| Compound | Space group | System | Functional | Remark | Result | measured |
|---|---|---|---|---|---|---|
| Hf<sub>3</sub>Se<sub>4</sub>Te<sub>2</sub> | C2/m | - | OFR2 | doubtful: it includes the strain energy of another functional's geometry | energy of formation -1.3 eV/atom | - |
| BeK<sub>2</sub>SiTeSe<sub>3</sub> | P1 | - | BEEF-vdW | doubtful: it includes the strain energy of another functional's geometry | energy of formation -0.8 eV/atom | - |
| Ag<sub>2</sub>HgSiSeTe<sub>3</sub> | P1 | - | MGGAC | - | mean electron mass 0.28 m_e | - |
| ordered Mg<sub>2</sub>PBr<sub>0.5</sub>Cl<sub>0.5</sub> | I-4 | - | HSE06 | - | theoretical band gap 2.7 eV | - |
| Ca<sub>3</sub>Ga<sub>3</sub>Si<sub>2</sub>SbO<sub>14</sub> | P321 | - | PBEsol | - | energy of formation -2.6 eV/atom | - |
| FeCu<sub>12</sub>In<sub>3</sub> | P4/mmm | ε = +4.5% along [100], all other strain components zero | PBEsol+DMFT | - | theoretical band gap 0.0 eV | - |
| LiAu<sub>2</sub>F<sub>4</sub> | Fd-3m | - | PBEsol | - | energy of formation -1.0 eV/atom | - |
| C<sub>14</sub>H<sub>14</sub>Cl<sub>2</sub>N<sub>2</sub>OCd | P-1 | - | r²SCAN+D3(BJ) | - | volume 11 Å³/atom | volume = 11.64 Å³/atom (293 K, diffraction) |
| Na<sub>5</sub>CuN<sub>2</sub> | I4/mmm | +1% [001] uniaxial strain | r2SCAN | - | density of states within about 0.2 eV of the Fermi level 0.382 states/eV per atom; energy relative to the unstrained cell 0.821 meV/atom; uniaxial stress, positive in tension 1.109 GPa | - |
| ordered PbS<sub>0.4</sub>Se<sub>0.2</sub>Te<sub>0.4</sub> | I4mm | +3% (110) biaxial strain, out-of-plane dimension fixed | AK13 | - | mean electron mass 0.50 m_e | - |
| Ca<sub>2</sub>ZrO<sub>2</sub>Se<sub>2</sub> | I4/mmm | - | r2SCAN | - | mean electron mass 0.70 m_e | - |
| H<sub>4</sub>MnAs<sub>3</sub>NS<sub>6</sub> | R3 | +2.25% (0001) biaxial strain, out-of-plane dimension fixed | r2SCAN | - | largest spin moment on one atom 4.466 μB; energy relative to the unstrained cell 3.939 meV/atom; mean in-plane stress, positive in tension 1.437 GPa | - |
| C<sub>7</sub>H<sub>5</sub>Br<sub>2</sub>NO<sub>2</sub> | P-1 | - | HSE06+D3(BJ) | doubtful | mean electron mass 4.95 m_e | - |
| SrPbSCl<sub>2</sub> | P2/m | - | rev-vdW-DF2 | - | theoretical band gap 2.3 eV | - |
| CoAu<sub>2</sub>CuSn<sub>2</sub> | C2/m | - | PET-OMat-S (machine-learned potential) | - | bulk modulus 96 GPa | - |
| Ge<sub>3</sub>SSe<sub>3</sub>Te<sub>2</sub> | P3m1 | -3.6% (0001) biaxial strain, out-of-plane dimension fixed | r²SCAN+D3(BJ) | - | density of states within about 0.2 eV of the Fermi level 0.454 states/eV per atom; energy relative to the unstrained cell 26.19 meV/atom; mean in-plane stress, positive in tension -5.348 GPa | - |
| C<sub>6</sub>H<sub>14</sub>Cl<sub>4</sub>CoAs<sub>2</sub> | P2<sub>1</sub>/c | - | SCAN+rVV10 | - | largest spin moment on one atom 2.573 μB | - |
| V2NbSe4Te2 | P-6m2 | - | r²SCAN+rVV10 | doubtful | volume 23 Å³/atom | - |
| ordered Zn<sub>0.5</sub>Cd<sub>0.5</sub>KF<sub>3</sub> | P4/mmm | external pressure of 3 GPa | HSE06 | - | lattice constant a 4.238 Å; lattice constant c 8.349 Å; density 4.098 g/cm³; mean distance to the nearest neighbour 2.218 Å; mean distance from the K site to its 12 nearest neighbours 2.983 Å | - |
| SrCaMgAl7 | P-4m2 | at 6 GPa | PET-OMat-S (machine-learned potential) | - | volume 20 Å³/atom | - |
| CrCo2Ge | P4/mmm | at 6 GPa | PBEsol | - | volume 11 Å³/atom | - |
| In<sub>3</sub>Al<sub>3</sub>S<sub>2</sub>Te<sub>4</sub> | Cm | - | r²SCAN+D3(BJ) | - | density 4.444 g/cm³; mean distance to the nearest neighbour 2.574 Å; lattice constant a 18.80 Å; lattice constant b 3.985 Å; lattice constant c 10.40 Å; β of the conventional cell 106.4 ° | - |
| ordered Sr<sub>0.5</sub>Ca<sub>1.5</sub>Si<sub>0.5</sub>Ge<sub>0.5</sub> | Cm | - | MACE-MPA-0+D3(BJ) (machine-learned potential) | - | transverse speed of sound in a polycrystal 2.701 km/s; elastic Debye temperature 295.4 K | - |
| Fe<sub>5</sub>CoNi | Cm | - | PBEsol | - | net moment 2.2 μB/atom | - |
| CoPdSi | P4/nmm | - | PBEsol | - | bulk modulus 214 GPa | - |
| Hf2SSe3 | P3m1 | -1% biaxial strain in the (0001) plane | GW (G₀W₀@PBE) | - | theoretical smallest direct gap 2.076 eV | unstrained Hf2SSe3 (alloy, P-3m1): band gap = 1.35 eV (300 K, optical absorption edge) |
| CaPd<sub>4</sub>O<sub>8</sub> | R-3m | -3% (0001) biaxial strain | r2SCAN | doubtful | energy relative to the unstrained cell 18.98 meV/atom | - |
| LuHfTi<sub>2</sub>N<sub>4</sub> | P2/m | - | optPBE-vdW | doubtful: it includes the strain energy of another functional's geometry | energy of formation -1.8 eV/atom | - |
| TaRu | P4/mmm | ε = +1.5% along [001], all other strain components zero | HSE06 | - | density of states within about 0.2 eV of the Fermi level 0.628 states/eV per atom; mean Fermi velocity 7.369 10⁵ m/s | - |
| TiNbAl<sub>6</sub> | Cmmm | - | r2SCAN | - | volume 16 Å³/atom | - |
| Br | Cmce | - | LDA | - | theoretical smallest direct gap 1.224 eV | - |
| Mg3Al2S6 | R3 | on the lattice of Mg3Al2Se6 | PBEsol | - | theoretical smallest direct gap 2.391 eV | - |